Calculated properties

Compound  Symmetry  System  Functional  Remark  Result  observed
tetragonal BaGeMn  P4/nmm  -1.6% isotropic strain within the (001) plane  CHGNet 0.3.0 (machine-learned potential)  -  strain energy 1.916 meV per atom; avg. in-plane stress (+ = tension) -0.593 GPa  -
rhombohedral BGaP2  R3m  -  PBEsol  -  isotropic aggregate VS 4.620 km/s; Debye temperature from elastic wave velocities 607.9 K  -
InGa3Te2Se2  P3m1  -4.5% biaxial strain in the (0001) plane  PET-OMat-S+D3(BJ) (machine-learned potential)  -  volume per atom 26.5 A^3/atom  -
monoclinic Al3Ga2N6Sc  Cm  -  PET-MAD-S 1.6 (machine-learned potential)  -  Hill shear modulus 97.31 GPa; isotropic Young's modulus in the Voigt–Reuss–Hill (VRH) scheme 248.8 GPa; ν_VRH 0.278; longitudinal sound speed in the polycrystalline material 8.626 km/s; isotropic aggregate VS 4.781 km/s; Debye temperature from elastic wave velocities 705.4 K  -
tetragonal HfO5W  I4mm  -  HSE06@PBE  -  computed band-gap energy 3.28 eV  -
hexagonal GaInS2  P-6m2  -  MACE-MPA-0+D3(BJ) (machine-learned potential)  without LO-TO splitting  highest Γ-point phonon frequency 329 cm^-1  -
ZnHgS2  R3m  -  GLLB-SC  -  CBM effective mass 0.11 m₀  -
KNbSe3  R3m  -  PBE0@PBE  -  computed band-gap energy 1.72 eV  -
trigonal Mo2SSe2Te  P3m1  shear strain of +4.5% between the [11-20] and [0001] directions  PBE+D3(BJ)  -  min. optical phonon freq. at Γ (imag. as negative) 26.49 cm^-1  -
Ba3SnI8  P3m1  -  rev-vdW-DF2  -  volume per atom 48.1 A^3/atom  -
trigonal ditungsten nitride  P-31m  -  optB88-vdW  -  volume per atom 12.6 A^3/atom  -
La2ScAlO6  I4/m  +1% biaxial strain in the (001) plane  HSE06  -  computed band-gap energy 5.04 eV  -
tetragonal FeNi2  I4/mmm  -  rev-vdW-DF2  -  net magnetization 1.24 μB/atom  FeNi2 (alloy, Fm-3m): saturation moment per atom = 1.444 μB (2 K, SQUID)
orthorhombic AgH8InK4  Cmmm  -  PBE  -  theoretical density 2.216 g cm⁻³; average nearest-neighbour interatomic distance 2.105 Å; a 7.863 Å; b 8.105 Å; cell parameter along the c axis 9.102 Å; K-site bond length averaged over the 8 nearest neighbours 2.947 Å  -
hexagonal manganese monoselenide  P6_3/mmc  +3.6% isotropic strain within the (11-20) plane  PBE  not the ground state  net magnetization 2.06 μB/atom  -
tetragonal AgCuIn4  I422  ε_[001] = +2%, uniaxial  PET-MAD-S 1.6 (machine-learned potential)  -  min. optical phonon freq. at Γ (imag. as negative) 51.63 cm^-1  -